{"formula": "NbPtSi", "sg": "Pnma", "xc": "DFT (PBEsol)", "D(E) averaged from about 0.4 eV below to about 0.4 eV above EF [states/eV per atom]": 0.577}
{"formula": "MnSb2O6", "sg": "P-31m", "case": "Bi substituting for Sb, 16.7% Bi", "xc": "hybrid DFT (HSE06)", "lattice parameter a [Å]": 5.247, "unit-cell edge length c [Å]": 4.683, "mean dopant–neighbour distance over the 6 closest atoms [Å]": 2.083, "volumetric strain based on volume per atom [%]": 1.536}
{"formula": "antifluorite dimagnesium carbide", "case": "(111) surface plane, film 18.8 angstroms in thickness", "xc": "BEEF-vdW", "E_vac − E_CBM [eV]": 2.51}
{"formula": "TlCuHfS3", "sg": "Cmcm", "case": "(110) surface, 10.6 Å film", "xc": "hybrid DFT (HSE06)", "avg. NN distance rNN [Å]": 2.450, "slab thickness between the outermost nuclei [Å]": 10.22, "shortest nearest-neighbor distance [Å]": 2.206}
{"formula": "Mo2W2PdPt7", "sg": "Pmm2", "xc": "DFT (LDA)", "remark": "doubtful: it includes the strain energy of another functional's geometry", "mixing energy relative to MoWPt4 and MoWPd4 in the Pmmn structure [meV/atom]": -4.908}
{"formula": "Sc3Ir2Co", "sg": "P-3m1", "case": "neutral Ir monovacancy (V_Ir) (site 2 of 3), cell size N_atoms = 36", "xc": "DFT (PBEsol)", "D(E) averaged from about 0.4 eV below to about 0.4 eV above EF [states/eV per atom]": 0.424, "net spin magnetisation per cell [μB]": 0.000, "largest local spin magnetic moment μ_spin [μB]": 0.000}
{"formula": "ZrSi2 (zirconium disilicide)", "sg": "Cmcm", "case": "Sc-on-Zr substitution (Sc_Zr), 10% Sc substitution", "xc": "r2SCAN+SOC", "D(E) averaged from about 0.4 eV below to about 0.4 eV above EF [states/eV per atom]": 0.212}
{"formula": "Ba4Ti3SnS12", "sg": "I4mm", "xc": "DFT (r2SCAN)", "formation energy [eV atom⁻¹]": -1.71}
{"formula": "FrSrF3", "sg": "Pm-3m", "case": "neutral Kr interstitial, 35-atom cell", "xc": "HSE12s", "calculated largest energy gap near the Fermi level [eV]": 8.185, "calculated energy of the lowest unoccupied state relative to the highest occupied state [eV]": 8.185}
{"formula": "Mo7CrN8", "sg": "P3m1", "xc": "hybrid DFT (HSE06)", "D(E) averaged from about 0.4 eV below to about 0.4 eV above EF [states/eV per atom]": 0.283}
{"formula": "Ti10AlGa", "sg": "C2/m", "xc": "DFT (PBEsol)", "remark": "doubtful: it relaxed to a cell whose proportions differ from the given one's by over 8%", "cell volume per atom [Å³ per atom]": 16.1}
{"formula": "MnIr3", "sg": "Pm-3m", "case": "(111) surface plane, film 8.7 angstroms in thickness", "xc": "hybrid DFT (HSE06)", "D(E) averaged from about 0.2 eV below to about 0.2 eV above EF [states/eV per atom]": 0.694, "spin polarisation near the Fermi level [%]": 11.88, "largest local spin magnetic moment μ_spin [μB]": 4.379}
{"formula": "AgCu5Zn4", "sg": "P4/mmm", "case": "(101) surface plane, film 5.7 angstroms in thickness", "xc": "HSE12s", "remark": "doubtful: it includes the strain energy of another functional's geometry", "surface formation energy [J/m²]": 1.23}
{"formula": "PbZnO2", "sg": "P4mm", "case": "freestanding sheet, layer number N = 1", "xc": "r2SCAN+rVV10", "avg. NN distance rNN [Å]": 2.135, "vertical height h between the lowest and highest atoms [Å]": 10.55, "lattice parameter a [Å]": 3.961}
{"formula": "η2-AlCu", "sg": "C2/m", "case": "Ga-on-Cu substitution (Ga_Cu) (site 2 of 3), 20% Ga substitution", "xc": "DFT (PBEsol)", "D(E) averaged from about 0.4 eV below to about 0.4 eV above EF [states/eV per atom]": 0.295}
{"formula": "MnIr2Co", "sg": "P4/mmm", "case": "neutral Co monovacancy (V_Co), cell size N_atoms = 32", "xc": "PBEsol+DMFT", "maximum long-time d-shell magnetic moment in the paramagnetic phase [μB]": 2.956, "maximum instantaneous local moment of a d shell [μB]": 3.303}
{"formula": "Al12Si", "sg": "Im-3", "xc": "DFT (r2SCAN)", "remark": "doubtful", "D(E) averaged from about 0.4 eV below to about 0.4 eV above EF [states/eV per atom]": 0.411}
{"formula": "Y4Co4InGa", "sg": "P4/m", "xc": "DFT (PBEsol)", "D(E) averaged from about 0.4 eV below to about 0.4 eV above EF [states/eV per atom]": 0.947, "spin polarisation near the Fermi level [%]": -14.26, "modulus of rigidity (Hill average) [GPa]": 39.48, "modulus of elasticity (Hill average) [GPa]": 103.8, "max. Γ phonon freq. (computed cell) [cm⁻¹]": 253.2, "largest local spin magnetic moment μ_spin [μB]": 0.462}
{"formula": "SrNi2Mg3", "sg": "P6/mmm", "xc": "hybrid DFT (HSE06)", "bulk modulus K [GPa]": 50}
{"formula": "Cd3SeTe2", "sg": "Cm", "case": "Sb-on-Te substitution (Sb_Te) (site 3 of 4), substituted fraction x = 1/12", "xc": "PET-MAD-S 1.6 (machine-learned potential)", "ΔE_sub [eV]": 1.44}
{"formula": "Co4Ni5Cu", "sg": "Cm", "xc": "PET-OMat-S (machine-learned potential)", "bulk modulus K [GPa]": 191}
{"formula": "CsAgBr2Cl", "sg": "I4/mmm", "case": "neutral Cl monovacancy (V_Cl), cell size N_atoms = 30", "xc": "DFT (PBEsol)", "mean radial shift ⟨Δr⟩ of the defect's first neighbours (negative if inward) [Å]": 0.171, "maximum host-atom displacement [Å]": 0.384}
{"formula": "TeO3 (tellurium trioxide)", "sg": "C2/m", "xc": "HSE06+D3", "calculated band-gap energy [eV]": 4.11, "experimental value": "TeO3 (VF3-type rhombohedral (phase I, beta-TeO3), R-3c): band gap = 3.25 eV (powder)"}
{"formula": "CaYSeS", "sg": "R3m", "xc": "TM", "D(E) averaged from about 0.2 eV below to about 0.2 eV above EF [states/eV per atom]": 0.356, "mean Fermi velocity ⟨vF⟩ [10⁵ m/s]": 6.155}